Simulation summary

Crystal, Symmetry, Theory, Formation energy per atom [eV/atom], expt.
ilmenite-type CuVO₃, R3̄, r²SCAN+rVV10, -1.97, -
GdNiSb₂ (gadolinium nickel antimonide), P4/nmm, r²SCAN, -0.75, -
tantalum phosphide, I4₁md, r²SCAN+rVV10, -1.05, -
Ba₂PtO (barium platinum oxide), P6₃/mmc, r²SCAN, -1.66, -
ordered IrGe₀.₅Si₀.₅, P2₁/m, r²SCAN, -0.54, -
tantalum disulfide, P6₃mc, r²SCAN+D4, -1.19, TaS2 (hexagonal): formation enthalpy = -354 kJ/mol (298 K)
intermetallic Hf₂Ag, I4/mmm, r²SCAN+rVV10, -0.11, -
LiZr₂Te₃ (lithium zirconium telluride), P6₃/mmc, r²SCAN+rVV10, -1.10, -
Sr₂MnFeO₆ (strontium manganese iron oxide), Fm3̄m, r²SCAN+U, -2.37, -
CuBe₂AlTe₄ (copper beryllium aluminum telluride), P4̄2m, r²SCAN+rVV10, -0.41, -
MgZnO2, R-3m, r²SCAN+rVV10, -2.31, -
high-temperature clinopyroxene LiCrSi₂O₆, -, r²SCAN+U, -2.85, -
D011 nickel trialuminide, -, r²SCAN, -0.41, "formation enthalpy = -36 kcal/mol (orthorhombic, 298 K)"
intermetallic CaPd₃, Pm3̄m, PBE, -0.50, -
LiAc₂TaO₆ (lithium actinium tantalum oxide), R3̄, r²SCAN, -3.38, -
sodium chloride, -, r²SCAN, -2.10, "formation enthalpy = -411.3 kJ/mol (cubic, 298 K)"
LuNi₂Ge₂ (lutetium nickel germanide), I4/mmm, r²SCAN, -0.65, -
Ca₃AlP₃ (calcium aluminum phosphide), Pnma, r²SCAN+rVV10, -1.28, -
ScGaS₃ (scandium gallium sulfide), R3̄m, HSE06+D3, -1.47, -
SrUO4, R-3m, PBEsol, -3.25, "formation enthalpy = -469.6 kcal/mol (α, 298 K, solution calorimetry)"
BaIr₂Ge₂ (barium iridium germanide), I4/mmm, r²SCAN+rVV10, -0.69, -
PbSbF₅, Pbcm, r²SCAN, -2.54, -
NaTlHgF₆ (sodium thallium mercury fluoride), I4mm, r²SCAN, -2.08, -
intermetallic ThAu₂, P6/mmm, r²SCAN, -0.78, -
intermetallic PtGa, P2₁3, r²SCAN, -0.68, "formation enthalpy = -114.6 kJ/mol (298 K, direct synthesis calorimetry)"
CaCuAs (calcium copper arsenide), P6̄m2, r²SCAN, -0.90, -
BaLa₂MgO₅ (barium lanthanum magnesium oxide), I4/mcm, r²SCAN, -3.30, -
CsTa₃Se₆ (cesium tantalum selenide), P6̄2m, PBE, -0.98, -
intermetallic Ca₂PtPb, P4/mmm, r²SCAN, -0.81, -
BaScSi (barium scandium silicide), P4/nmm, r²SCAN+rVV10, -0.58, -
potassium dihydrogen vanadate, P2₁2₁2₁, r²SCAN, -1.95, -
BaCuSi (barium copper silicide), P6₃/mmc, r²SCAN, -0.31, -